With r²SCAN+SOC, we obtain for electrons as charge carriers in Cd4SeS3 (space group Pmn2_1) a thermoelectric power (TEP) at 600 K with doping of 1e+18 per cubic centimetre of -341 uV/K, a thermoelectric power (TEP) at 600 K with doping of 1e+19 per cubic centimetre of -160 uV/K and a thermoelectric power (TEP) at 600 K with doping of 1e+20 per cubic centimetre of -50 uV/K. When BeGeN2 (Pmc21) is measured, the band gap is 4.9 eV (powder, diffuse reflectance). Calculations on chalcopyrite BeGeN2 with r²SCAN yield a calculated Eg^dir of 3.85 eV. With r²SCAN, we obtain for Ca4Ir7Sb6 (space group Im-3m) a Drude plasma energy of 2.0 eV, an rms Fermi velocity of 0.26 ×10⁶ m/s, a N(EF) for both spins of 0.46 per eV per atom, an electron–phonon coupling constant λ of 0.39, a transport e-ph coupling strength (λtr) of 0.38 and a phonon energy at 50% of the integrated transport EPC strength λtr of 12 meV. Calculations on YCu3V4O12 (space group C2/m) with r²SCAN+U yield a pressure shift rate of the highest-frequency vibrational mode of 3.4 cm-1/GPa, a Grüneisen parameter of the highest-frequency mode of 1.22, a lowest Grüneisen parameter among modes from 50 cm-1 upward of 0.5 and a K0 of 232 GPa. Calculations on holes in CaB2C2 (space group I4/mcm) with r²SCAN+SOC (remark: The undoped crystal's own electrons and holes change the coefficient by 10 μV/K or more up to 10¹⁸ per cm³ at 600 K and up to 10¹⁹ at 900 K, and the second set's often at heavier doping and lower temperature too. Those values hang on the gap, and on giving electrons and holes the same relaxation time. r2SCAN usually makes a gap too narrow. HSE06 gives these bands a gap of 0.98 eV) yield a thermoelectric power (TEP) at 900 K with doping of 1e+18 per cubic centimetre of 85 uV/K, a thermoelectric power (TEP) at 900 K with doping of 1e+19 per cubic centimetre of 434 uV/K, a thermoelectric power (TEP) at 900 K with doping of 1e+20 per cubic centimetre of 355 uV/K and a thermoelectric power (TEP) at 900 K with doping of 1e+21 per cubic centimetre of 184 uV/K. Calculations on orthorhombic antiperovskite Ca3SiO (space group Pnma) with r²SCAN+SOC (remark: The undoped crystal's own electrons and holes change the coefficient by 10 μV/K or more up to 10¹⁸ per cm³ at 600 K and up to 10¹⁹ at 900 K, and the second set's often at heavier doping and lower temperature too. Those values hang on the gap, and on giving electrons and holes the same relaxation time. r2SCAN usually makes a gap too narrow. HSE06 gives these bands a gap of 0.62 eV) yield an intrinsic electrical conductivity in the c direction divided by the relaxation time at room temperature of 0.0029 ×10¹⁸ per Ω m s, an intrinsic electrical conductivity in the c direction divided by the relaxation time at 600 K of 0.22 ×10¹⁸ per Ω m s and an intrinsic electrical conductivity in the c direction divided by the relaxation time at 900 K of 1.1 ×10¹⁸ per Ω m s. Calculations on electrons as charge carriers in Nb2Rh2InSb (space group I-42d) with r²SCAN+SOC (remark: The undoped crystal's own electrons and holes change the coefficient by 10 μV/K or more up to 10¹⁸ per cm³ at 600 K and up to 10¹⁹ at 900 K, and the second set's often at heavier doping and lower temperature too. Those values hang on the gap, and on giving electrons and holes the same relaxation time. HSE06 gives these bands a gap of 0.82 eV) yield a largest ratio of power factor to scattering time at room temperature of 7.7 ×10¹⁰ W/(m K² s), a largest ratio of power factor to scattering time at 600 K of 19 ×10¹⁰ W/(m K² s) and a largest ratio of power factor to scattering time at 900 K of 29 ×10¹⁰ W/(m K² s). With r²SCAN+SOC, we obtain for stannite Ag2CdSnSe4 (remark: The undoped crystal's own electrons and holes change the coefficient by 10 μV/K or more up to 10¹⁸ per cm³ at 300 K, up to 10¹⁹ at 600 K and up to 10²⁰ at 900 K, and the second set's often at heavier doping and lower temperature too. Those values, of which some even have their sign reversed, hang on the gap, and on giving electrons and holes the same relaxation time. r2SCAN usually makes a gap too narrow. HSE06 gives these bands a gap of 0.65 eV) an intrinsic thermopower at room temperature of -195 uV/K, an intrinsic thermopower at 600 K of -108 uV/K and an intrinsic thermopower at 900 K of -81 uV/K. With r²SCAN+SOC, we obtain for positive charge carriers (holes) in Ca2Ti3O8 (space group C2/m) a thermoelectric power (TEP) at 600 K with doping of 1e+18 per cubic centimetre of 799 uV/K, a thermoelectric power (TEP) at 600 K with doping of 1e+19 per cubic centimetre of 600 uV/K, a thermoelectric power (TEP) at 600 K with doping of 1e+20 per cubic centimetre of 402 uV/K and a thermoelectric power (TEP) at 600 K with doping of 1e+21 per cubic centimetre of 206 uV/K. Calculations on Y2Te2S (space group Ibam) (at 300 K) with r²SCAN+rVV10 yield a 50% quantile of the κL-weighted phonon frequency distribution of 56 cm-1 and a 90% quantile of the κL-weighted phonon frequency distribution of 194 cm-1. With r²SCAN, we obtain for MgS (space group R3m) (remark: signs depend on the cell's orientation) a piezoelectric strain tensor component d15 of -9.1 pC/N, a piezoelectric strain tensor component d22 of -1.3 pC/N, a piezoelectric strain tensor component d31 of -3.4 pC/N and a piezoelectric strain tensor component d33 of 7.1 pC/N. With HSE06+SOC, we obtain for positive charge carriers (holes) in Sr6BiAl(BO3)6 (space group R-3) a thermoelectric power (TEP) at room temperature with doping of 1e+18 per cubic centimetre of 699 uV/K, a thermoelectric power (TEP) at room temperature with doping of 1e+19 per cubic centimetre of 501 uV/K, a thermoelectric power (TEP) at room temperature with doping of 1e+20 per cubic centimetre of 302 uV/K and a thermoelectric power (TEP) at room temperature with doping of 1e+21 per cubic centimetre of 101 uV/K. With r²SCAN, we obtain for CuAlSnS4 (space group Imma) (at 600 K) a third-order anharmonic force in classically sampled thermal configurations as a percent of the harmonic force of 24, a Γ_4ph as a percentage of Γ_total for heat-carrying phonons of 13 and a tunnelling contribution as a percentage of thermal conductivity of 11. Measurements on Zr9Ni2P4 (P4/mbm) find a volume of 17.74 Å³/atom (296 K, diffraction). With r²SCAN, we obtain for Zr9Ni2P4 (space group P4/mbm) an average volume per atom of 17.9 Å^3/atom. With r²SCAN, we obtain for Na4RuH6 (space group R-3c) a sodium phonon band centre of 165 cm-1, a ruthenium phonon band centre of 170 cm-1 and a hydrogen phonon band centre of 987 cm-1. With r²SCAN, we obtain for SrCuF4 (space group I4/mcm) (at 300 K) a phononic part of the thermal conductivity for heat flow along the crystallographic a axis of 3.6 W m-1 K-1, a lattice thermal conductivity along the b axis of 3.6 W m-1 K-1 and a lattice thermal conductivity along the c axis of 3.7 W m-1 K-1. Calculations on BaZn (space group Pm-3m) with r²SCAN yield a barium phonon band centre of 65 cm-1 and a zinc phonon band centre of 73 cm-1. Calculations on Ba3Al(BO3)3 (space group R-3) with r²SCAN yield a phonon cutoff frequency of 1341 cm-1, a highest Γ-point LO phonon wavenumber of 1325 cm-1, an average phonon frequency ⟨ω⟩ of 479 cm-1, an equivalent Debye temperature for the first phonon frequency moment of 919 K, a maximum phonon gap width Δω_max of 260 cm-1 and a zero-point vibrational energy of 89.1 meV/atom. With HSE06+SOC, we obtain for positive charge carriers (holes) in Al4TiO8 (space group C2/m) (remark: The holes are so heavy that they may hop rather than move in bands, which the calculation assumes) a thermoelectric power (TEP) at 600 K with doping of 1e+18 per cubic centimetre of 806 uV/K, a thermoelectric power (TEP) at 600 K with doping of 1e+19 per cubic centimetre of 607 uV/K, a thermoelectric power (TEP) at 600 K with doping of 1e+20 per cubic centimetre of 409 uV/K and a thermoelectric power (TEP) at 600 K with doping of 1e+21 per cubic centimetre of 213 uV/K. With r²SCAN, we obtain for ZnGeF6 (space group R-3) (at 600 K) a 50% thermal conductivity accumulation frequency at 100 nm grain size of 68 cm-1 and a 90% thermal conductivity accumulation frequency at 100 nm grain size of 215 cm-1. With r²SCAN+U, we obtain for FeAl(BO3)2 (space group R-3) a calculated Eg^dir of 2.72 eV. Calculations on BaSrCoO4 (space group P21/m) with r²SCAN+U (remark: has imaginary modes; without LO-TO splitting) yield an ω_max(Γ) of 704 cm-1. With r²SCAN, we obtain for Bi2MgSnO6 (space group R3) an ε∞ of 5.12, an ionic dielectric constant of 29.3, a n of 2.26, a Δn of 0.058, a below-gap reflectance of 0.150 and an electronic polarizability αe of 18.4 Å³ per formula unit. With r²SCAN, we obtain for Y6SeO12 (space group R-3) (at 600 K) a κ_lat of 3.1 W m-1 K-1, a lattice thermal conductivity without isotope scattering of 3.1 W m-1 K-1, a phonon thermal conductivity for a grain size of 100 nm of 2.5 W m-1 K-1, a thermal diffusivity of the lattice of 1.0 mm²/s, a CV of 2.93 MJ/(m³ K) and a specific-heat-weighted anharmonic phonon linewidth in percent of frequency of 3.8.